Cl₆CrNa₃ (P3̄1c), S at the Cl position (S(Cl)), 1-in-24 replacement | r²SCAN (remark: doubtful) | net spin moment of the cell 11 μB | largest spin moment on one atom 2.833 μB
GaO₄Ta (C2/m) | HSE03 | calculated band gap 5.10 eV; vs experimental value: GaO4Ta (P2/c): band gap 4.61 eV (powder, diffuse reflectance)